First-principles data

Task: estimate the DFT (r2SCAN) result for Sc₂Zr₃In₁₀Pb₅ (space group F222, orthorhombic).
Answer: energy of formation -0.2 eV per atom

Task: estimate the DFT (PBEsol) result for SrScHf₂N₄ (space group R3̄m, rhombohedral).
Answer: energy of formation -1.8 eV per atom

Q: What does DFT (r2SCAN) give for LuZnBe(PO4)F4 (space group Pmma)?
A: The energy of formation is -3.1 eV per atom.

Q: What does DFT (r2SCAN) give for KCu2Si2 (space group I4/mmm)?
A: The energy of formation is 0.1 eV per atom.

Task: estimate the r²SCAN+rVV10 result for ordered HgTe₀.₅S₀.₅ (space group I4̄2d, tetragonal).
Answer: energy of formation -0.2 eV per atom

Task: estimate the r²SCAN+U result for NiAl3V4O16 (space group P1).
Answer: energy of formation -2.5 eV per atom

Task: estimate the DFT (r2SCAN) result for Fe₅B₂As (space group I4/mcm, tetragonal).
Answer: energy of formation -0.2 eV per atom

Task: estimate the r²SCAN+rVV10 result for Cd6Si2As5I5 (space group C2).
Answer: energy of formation -0.4 eV per atom

Task: estimate the DFT (r2SCAN) result for Cu₄As₇TeO₂₄ (space group C2, monoclinic).
Answer: energy of formation -1.1 eV per atom

Q: What does DFT (r2SCAN) give for La2Pd2Al (space group Immm)?
A: The energy of formation is -0.8 eV per atom.

Task: estimate the DFT (r2SCAN) result for inverse Heusler Mn₂NiAl.
Answer: energy of formation -0.3 eV per atom

Task: estimate the DFT (r2SCAN) result for MgAl₁₀O₁₅ (space group P3, trigonal).
Answer: energy of formation -3.1 eV per atom

Q: What does DFT (r2SCAN) give for CaAl2ThO6 (space group R32)?
A: The energy of formation is -3.6 eV per atom.

Task: estimate the DFT (r2SCAN) result for NiZn (space group Cmcm).
Answer: energy of formation -0.1 eV per atom

Q: What does DFT (r2SCAN) give for BaTi₉C₆O₆ (space group C2/m, monoclinic)?
A: The energy of formation is -2.0 eV per atom.

Q: What does DFT (r2SCAN) give for Ba₂Nb₂O₅N (space group Pmma, orthorhombic)?
A: The energy of formation is -2.8 eV per atom.

Q: What does hybrid DFT (HSE06) give for SnO(SO₄) (space group P1̄, triclinic)?
A: The energy of formation is -1.4 eV per atom.

Task: estimate the DFT (r2SCAN) result for Si8O17 (space group Pmm2).
Answer: energy of formation -2.9 eV per atom

Q: What does DFT (r2SCAN) give for AlTi₃Sn₇SbO₁₆ (space group C2/m, monoclinic)?
A: The energy of formation is -2.2 eV per atom.

Task: estimate the r²SCAN+U result for Zn11Mn6Fe6O32 (space group C2/m).
Answer: energy of formation -1.8 eV per atom

Experiment gives MoTe2 (P21/m) a formation enthalpy of -84 kJ/mol (powder, 298.15 K, quoted from O'Hare and Hope).
Q: What does r²SCAN+rVV10 give for 3R-MoTe₂?
A: The energy of formation is -0.3 eV per atom.

Q: What does HSE06+D3 give for Zn4(SH)S3Cl (space group Pmn21)?
A: The energy of formation is -0.9 eV per atom.

As measured, SrSO4 (celestite, Pnma) has a formation enthalpy of -1453.2 kJ/mol (298 K).
Task: estimate the HSEsol result for SrSO₄ (space group Cmcm, orthorhombic).
Answer: energy of formation -2.4 eV per atom

Q: What does DFT (r2SCAN) give for NaPd₃AsP₅ (space group C2/c, monoclinic)?
A: The energy of formation is -0.5 eV per atom.